Crystal & Symmetry & experimental value & Functional & Volume [Å³/atom] \\
\hline
NbPd2Au & Pm & - & r2SCAN & 16 \\
MgAt$_2$O$_6$ & P2$_1$, no. 4 & - & r2SCAN & 14 \\
Eu$_2$OI$_2$ & Ibam, no. 72 & - & r2SCAN+rVV10 & 30 \\
Sr$_2$LaAg$_6$ & P6/mmm, no. 191 & - & r2SCAN & 26 \\
Ag3Pb4F12 & Im-3 & - & r2SCAN & 19 \\
RbLaO$_2$ & P6$_3$/mmc, no. 194 & RbLaO2 (R-3m): volume 19.82 Å³/atom (diffraction) & r2SCAN & 20 \\
VW$_2$ & Fmmm, no. 69 & - & r2SCAN & 15 \\
Ba2C & P4/mmm & - & r2SCAN & 44 \\
Hf$_6$FeRh$_5$ & Cmmm, no. 65 & - & r2SCAN & 17 \\
Ba2Sr3CaMg2Si4O16 & P3m1 & - & r2SCAN & 13 \\
Rb$_3$Pu$_3$VS$_8$ & R$\bar{3}$m, no. 166 & - & r2SCAN+rVV10 & 28 \\
CsSmSiS$_4$ & P2$_1$2$_1$2$_1$, no. 19 & volume 27.34 Å³/atom (diffraction) & r2SCAN+rVV10 & 27 \\
Sm3ReO8 & P21/c & volume 12.89 Å³/atom (diffraction) & r2SCAN & 13 \\
LaPdPt & Cmcm, no. 63 & - & r2SCAN & 21 \\
NaSr$_2$AcO$_4$ & P2/m, no. 10 & - & r2SCAN & 17 \\
Mg2NiGa3 & Cmcm & - & r2SCAN & 16 \\
Zr$_4$IrPt & P4/mcc, no. 124 & - & r2SCAN & 20 \\
Eu$_3$TiO$_6$ & Cmc2$_1$, no. 36 & - & r2SCAN & 15 \\
C$_{15}$H$_{15}$N$_3$O$_2$ & P$\bar{1}$, no. 2 & volume 9.46 Å³/atom (120 K, diffraction) & r2SCAN+rVV10 & 9 \\
FeAlO4 & I41md & - & r2SCAN+U & 9 \\
Sr3Au4Bi4 & Immm & - & r2SCAN+rVV10 & 29 \\
Pt$_6$AgZn$_{10}$ & P$\bar{3}$1m, no. 162 & - & r2SCAN & 15 \\
LaMg2InSn & Cmcm & - & r2SCAN & 26 \\
TaVI$_6$ & P$\bar{3}$1m, no. 162 & - & r2SCAN+U+rVV10 & 36 \\
CuCmS2 & P21/c & - & r2SCAN & 19 \\
TiGa$_3$ & Pm$\bar{3}$m, no. 221 & TiGa3 (I4/mmm): volume 15.75 Å³/atom (diffraction) & r2SCAN & 15 \\
Ho$_3$Al$_2$ & P4$_2$/mnm, no. 136 & - & r2SCAN & 25 \\
CaZrSb2 & R-3m & - & r2SCAN+rVV10 & 28 \\
La$_2$Pt$_4$InSi$_3$ & P$\bar{4}$m2, no. 115 & - & r2SCAN & 19 \\
WNi$_8$Ir$_2$ & P$\bar{1}$, no. 2 & - & r2SCAN & 12 \\
Au$_2$Zn$_2$Al & Pmmn, no. 59 & - & r2SCAN & 17 \\
CaMg$_2$Ag$_2$ & I4/mmm, no. 139 & - & r2SCAN & 23 \\